| Formula | Symmetry | System | Functional | Remark | Highest Γ-point phonon frequency [cm-1] | measured |
|---|---|---|---|---|---|---|
| Mn₅Ni | Pmmm | - | SevenNet-l3i5 (machine-learned potential) | without LO-TO splitting | 374 | - |
| Sr₄In₂C | I4₁/amd | - | MACE-MPA-0 (machine-learned potential) | without LO-TO splitting | 324 | - |
| Al₅As₄Sb | I-4 | - | vdW-DF2 | without LO-TO splitting | 320 | - |
| CIN | Pmmn | P = 1.5 GPa | HSE06+D3 | without LO-TO splitting | 2311 | CIN (R3m) at ambient pressure: highest zone-centre phonon = 2172 cm⁻¹ (78 K, Raman) |
| CuGe₂SSe₂ | P3m1 | - | GGA-PBEsol | without LO-TO splitting | 241 | - |
| Zr4TiMg5 | P4/mmm | - | SevenNet-0 (machine-learned potential) | without LO-TO splitting | 225 | - |
| SnF4 | C2/c | at 3 GPa | rVV10 | without LO-TO splitting | 509 | - |
| C₂₄H₁₂ | P2₁/c | P = 3 GPa | r2SCAN+D3(BJ) | without LO-TO splitting | 3258 | - |